Calculated properties

Calculations on Ga$_{4}$InAs$_{3}$Sb$_{2}$ (R3m) with r2SCAN meta-GGA yield a lattice parameter a of 4.206 Å, a unit cell dimension c of 51.56 Å, a density ρ of 5.434 g/cc and a nearest-neighbor distance averaged over all atoms of 2.532 Å.
Calculations on SiGe$_{7}$ (P$\bar{4}$m2) (at 4 GPa) with HSE06 hybrid DFT yield a lattice parameter a of 3.938 Å, a unit cell dimension c of 11.10 Å, a density ρ of 5.178 g/cc, a nearest-neighbor distance averaged over all atoms of 2.403 Å, a minimum first-shell distance around Si of 2.382 Å and a longest Si bond length in the first coordination shell of 2.382 Å.
Experiment gives unstrained MgSiO3 (enstatite (orthorhombic), Pbca) a density of 3.18 g/cm³ (synthetic). With HSE06 hybrid DFT, we obtain for high-pressure clinoenstatite (MgSiO$_{3}$) (-0.75% biaxial strain in the (001) plane) a lattice parameter a of 9.356 Å, a lattice parameter b of 8.787 Å, a unit cell dimension c of 5.011 Å, a density ρ of 3.316 g/cc, a nearest-neighbor distance averaged over all atoms of 1.695 Å and a minimum first-shell distance around O of 1.585 Å.
Calculations on Pt$_{2}$Ta$_{5}$Ti (P$\bar{4}$m2) with r2SCAN meta-GGA yield a lattice parameter a of 5.154 Å, a unit cell dimension c of 5.107 Å, a density ρ of 16.44 g/cc and a nearest-neighbor distance averaged over all atoms of 2.635 Å.
Calculations on Ba$_{6}$SiGeO$_{2}$ (Imm2) (at 2 GPa) with HSE06 hybrid DFT yield a lattice parameter a of 7.450 Å, a lattice parameter b of 10.59 Å, a unit cell dimension c of 7.471 Å, a density ρ of 5.389 g/cc, a nearest-neighbor distance averaged over all atoms of 2.791 Å and a mean distance d$_{avg}$ of the 2 nearest atoms from the Ba site of 2.685 Å.
Experiment gives unstrained WS2 (3R, R3m) a = 3.16, c = 18.45 Å and a density of 7.73 g/cm³. With rev-vdW-DF2, we obtain for 3R-WS$_{2}$ (R3m) (+1.2% biaxial strain in the (0001) plane) a lattice parameter a of 3.212 Å, a unit cell dimension c of 18.41 Å, a density ρ of 7.510 g/cc, a nearest-neighbor distance averaged over all atoms of 2.425 Å, a minimum first-shell distance around W of 2.425 Å and a longest W bond length in the first coordination shell of 2.426 Å.
Calculations on Al$_{4}$P$_{2}$AsSb (Amm2) (+0.75% biaxial strain in the (001) plane) with r2SCAN meta-GGA yield a lattice parameter a of 4.058 Å, a lattice parameter b of 8.122 Å, a unit cell dimension c of 11.32 Å, a density ρ of 3.262 g/cc, a nearest-neighbor distance averaged over all atoms of 2.436 Å and a minimum first-shell distance around As of 2.469 Å.
With r2SCAN meta-GGA, we obtain for InKS (P2$_{1}$/m) (+3% biaxial strain in the (001) plane) a lattice parameter a of 6.299 Å, a lattice parameter b of 4.558 Å, a unit cell dimension c of 7.321 Å, a density ρ of 3.243 g/cc, a nearest-neighbor distance averaged over all atoms of 2.832 Å and a minimum first-shell distance around In of 2.633 Å.
Calculations on CsBrF$_{2}$ (Pnnm) (+1.5% biaxial strain in the (010) plane) with r2SCAN meta-GGA yield a lattice parameter a of 5.960 Å, a lattice parameter b of 7.612 Å, a unit cell dimension c of 4.992 Å, a density ρ of 3.678 g/cc, a nearest-neighbor distance averaged over all atoms of 2.251 Å and a minimum first-shell distance around F of 1.974 Å.
With r2SCAN meta-GGA, we obtain for InGa4As2Sb3 (Imm2) (+2% biaxial strain in the (001) plane) a lattice parameter a of 4.346 Å, a lattice parameter b of 21.78 Å, a unit cell dimension c of 5.926 Å, a density ρ of 5.379 g/cc, a nearest-neighbor distance averaged over all atoms of 2.564 Å and a minimum first-shell distance around As of 2.474 Å.
Experimentally, Cu3SbS4 (I-42m) has a = 5.38 Å (X-ray powder photographs) and a density of 4.58 g/cm³ (famatinite). With r2SCAN meta-GGA, we obtain for famatinite (Cu$_{3}$SbS$_{4}$) a lattice parameter a of 5.371 Å, a unit cell dimension c of 10.74 Å, a density ρ of 4.722 g/cc, a nearest-neighbor distance averaged over all atoms of 2.307 Å and a mean separation ⟨d⟩ between copper and its 4 closest neighbors of 2.290 Å.
With r2SCAN meta-GGA, we obtain for Au$_{4}$Rb$_{4}$Se$_{2}$TeS (Imm2) (at 6 GPa) a lattice parameter a of 6.299 Å, a lattice parameter b of 12.53 Å, a unit cell dimension c of 8.163 Å, a density ρ of 7.460 g/cc, a nearest-neighbor distance averaged over all atoms of 2.673 Å and a minimum first-shell distance around Te of 2.566 Å.
Calculations on ZnCu$_{2}$GeTe$_{3}$S (Cm) (+3.6% uniaxial strain along [010]) with r2SCAN meta-GGA yield a lattice parameter a of 8.230 Å, a lattice parameter b of 8.601 Å, a unit cell dimension c of 6.992 Å, a density ρ of 5.607 g/cc, a nearest-neighbor distance averaged over all atoms of 2.417 Å and a minimum first-shell distance around S of 2.286 Å.
With r2SCAN+D3(BJ), we obtain for Sn$_{3}$NbS$_{8}$ (P$\bar{3}$m1) a lattice parameter a of 7.308 Å, a unit cell dimension c of 5.857 Å, a density ρ of 4.325 g/cc, a nearest-neighbor distance averaged over all atoms of 2.522 Å, a minimum first-shell distance around S of 2.490 Å and a longest S bond length in the first coordination shell of 2.582 Å.
Calculations on YLaO$_{4}$ (P1) (+4.5% biaxial strain in the (010) plane) with r2SCAN meta-GGA yield a lattice parameter a of 5.818 Å, a lattice parameter b of 5.460 Å, a unit cell dimension c of 6.090 Å, a density ρ of 5.399 g/cc, a nearest-neighbor distance averaged over all atoms of 2.013 Å and a minimum first-shell distance around Y of 2.185 Å.
With r2SCAN meta-GGA, we obtain for Mg$_{2}$SrF$_{6}$ (P$\bar{3}$1m) a lattice parameter a of 5.228 Å, a unit cell dimension c of 5.181 Å, a density ρ of 3.389 g/cc and a nearest-neighbor distance averaged over all atoms of 2.034 Å.
Calculations on TlNbO3 (R3m) with r2SCAN meta-GGA yield a lattice parameter a of 5.795 Å, a unit cell dimension c of 7.149 Å, a density ρ of 8.273 g/cc, a nearest-neighbor distance averaged over all atoms of 2.055 Å and a mean separation ⟨d⟩ between niobium and its 3 closest neighbors of 1.875 Å.
With r2SCAN+D3(BJ), we obtain for InYSe$_{3}$ (Cm) a lattice parameter a of 7.177 Å, a lattice parameter b of 4.145 Å, a unit cell dimension c of 9.668 Å, a density ρ of 5.088 g/cc, a nearest-neighbor distance averaged over all atoms of 2.650 Å and a nearest-neighbor distance averaged over Se atoms of 2.649 Å.
Calculations on CCl$_{4}$ (I$\bar{4}$2m) with HSE06+D3 yield a lattice parameter a of 5.592 Å, a unit cell dimension c of 9.029 Å, a density ρ of 1.809 g/cc and a nearest-neighbor distance averaged over all atoms of 1.757 Å.
Calculations on Al$_{2}$GaIn$_{2}$As$_{5}$ (Imm2) with r2SCAN meta-GGA yield a lattice parameter a of 4.126 Å, a lattice parameter b of 4.130 Å, a unit cell dimension c of 29.29 Å, a density ρ of 4.844 g/cc and a nearest-neighbor distance averaged over all atoms of 2.502 Å.
Calculations on HfSnO$_{3}$ (R3m) with r2SCAN meta-GGA yield a lattice parameter a of 5.868 Å, a unit cell dimension c of 7.231 Å, a density ρ of 7.975 g/cc, a nearest-neighbor distance averaged over all atoms of 2.058 Å, a minimum first-shell distance around Sn of 2.212 Å and a longest Sn bond length in the first coordination shell of 2.212 Å.
Calculations on HgYCsBr$_{6}$ (P312) (at 1 GPa) with r2SCAN meta-GGA yield a lattice parameter a of 7.330 Å, a unit cell dimension c of 7.301 Å, a density ρ of 4.408 g/cc and a nearest-neighbor distance averaged over all atoms of 2.877 Å.
With r2SCAN meta-GGA, we obtain for Mg$_{2}$Sr$_{3}$BaP$_{4}$ (Cm) a lattice parameter a of 16.30 Å, a lattice parameter b of 4.351 Å, a unit cell dimension c of 7.869 Å, a density ρ of 3.408 g/cc, a nearest-neighbor distance averaged over all atoms of 2.792 Å and a lattice parameter β (conventional cell) of 90.83 °.
With r2SCAN meta-GGA, we obtain for ZnBeSeTe (Pmm2) (+0.5% uniaxial strain along [001]) a lattice parameter a of 3.972 Å, a lattice parameter b of 4.003 Å, a unit cell dimension c of 5.713 Å, a density ρ of 5.136 g/cc, a nearest-neighbor distance averaged over all atoms of 2.387 Å and a minimum first-shell distance around Zn of 2.465 Å.
With r2SCAN meta-GGA, we obtain for Zn$_{3}$Mg$_{3}$S$_{4}$Te$_{2}$ (P3m1) a lattice parameter a of 4.064 Å, a unit cell dimension c of 20.32 Å, a density ρ of 3.729 g/cc and a nearest-neighbor distance averaged over all atoms of 2.442 Å.
With r2SCAN meta-GGA, we obtain for PdRuTi$_{4}$ (P4/mmm) a lattice parameter a of 3.078 Å, a unit cell dimension c of 9.814 Å, a density ρ of 7.127 g/cc, a nearest-neighbor distance averaged over all atoms of 2.690 Å and a mean separation ⟨d⟩ between ruthenium and its 8 closest neighbors of 2.653 Å.
As measured, Ta2C (P-3m1) has a density of 15.04 g/cm³ (X-ray). Calculations on Ta$_{2}$C (P$\bar{3}$1m) with r2SCAN meta-GGA yield a lattice parameter a of 5.404 Å, a unit cell dimension c of 4.907 Å, a density ρ of 15.01 g/cc and a nearest-neighbor distance averaged over all atoms of 2.178 Å.
Calculations on BaB$_{2}$HfO$_{6}$ (R$\bar{3}$) with r2SCAN meta-GGA yield a lattice parameter a of 5.163 Å, a unit cell dimension c of 16.91 Å, a density ρ of 5.529 g/cc and a nearest-neighbor distance averaged over all atoms of 1.584 Å.
With r2SCAN meta-GGA, we obtain for RbO$_{2}$Cl (Cmcm) (+0.5% biaxial strain in the (001) plane) a lattice parameter a of 6.381 Å, a lattice parameter b of 6.494 Å, a unit cell dimension c of 7.781 Å, a density ρ of 3.150 g/cc, a nearest-neighbor distance averaged over all atoms of 1.919 Å and a minimum first-shell distance around O of 1.573 Å.
Calculations on FeB$_{2}$ (Pnma) (at 15 GPa) with r2SCAN meta-GGA yield a lattice parameter a of 4.720 Å, a lattice parameter b of 4.721 Å, a unit cell dimension c of 3.655 Å, a density ρ of 6.319 g/cc, a nearest-neighbor distance averaged over all atoms of 1.808 Å and a minimum first-shell distance around B of 1.715 Å.
With r2SCAN meta-GGA, we obtain for Rb$_{2}$Sb$_{2}$SSe$_{3}$ (P1) a lattice parameter a of 6.781 Å, a lattice parameter b of 6.928 Å, a unit cell dimension c of 7.157 Å, a density ρ of 3.926 g/cc, a nearest-neighbor distance averaged over all atoms of 2.750 Å and a mean separation ⟨d⟩ between selenium and its 2 closest neighbors of 2.735 Å.
Calculations on Sc4AsSe3 (Cmmm) with r2SCAN meta-GGA yield a lattice parameter a of 7.755 Å, a lattice parameter b of 10.95 Å, a unit cell dimension c of 3.858 Å, a density ρ of 4.985 g/cc, a nearest-neighbor distance averaged over all atoms of 2.696 Å and a minimum first-shell distance around Se of 2.736 Å.